Calculations on Pb substituting for Nb in C₃Nb₂Ta [P3̄m1] (1 in every 8 substituted) with r2SCAN yield a density of states within about 0.4 eV of the Fermi level of 0.335 states/eV per atom.
With PBEsol, we obtain for the (11-20) surface of AsP [R3m] (12.7 Å film) (remark: doubtful: the gap is so narrow that the bands may be crossed or inverted) a calculated smallest direct gap of 0.330 eV. When bulk P0.5As0.5 (alloy, Cmce) is measured, the band gap is 0.26 eV (absorption edge from polarised infrared reflection).
With PBEsol, we obtain for HfN₂Zr [P6̄m2] a density of states within about 0.2 eV of the Fermi level of 0.264 states/eV per atom.
Calculations on a (110) film of Fe (about 14 Å thick) with PBEsol yield a net magnetic moment of 2.24 μB per atom.
With rSCAN, we obtain for a (101̄0)-oriented surface of F₃Y [P3̄m1] (film thickness 17.0 Å) a calculated band gap of 7.97 eV.
With PBEsol, we obtain for a (110)-oriented film of CdTe (ca. 9 Å thick, outermost tellurium exchanged for sulfur) a calculated smallest direct gap of 0.986 eV.
With PBE, we obtain for a (112̄0)-oriented surface of GeSeSnTe [R3m] (film thickness 6.3 Å) an ionization potential of 4.71 eV.
With PBEsol, we obtain for a neutral Sc vacancy in L12 Al₃Sc (simulation box of 32 atoms) a density of states within about 0.4 eV of the Fermi level of 0.349 states/eV per atom.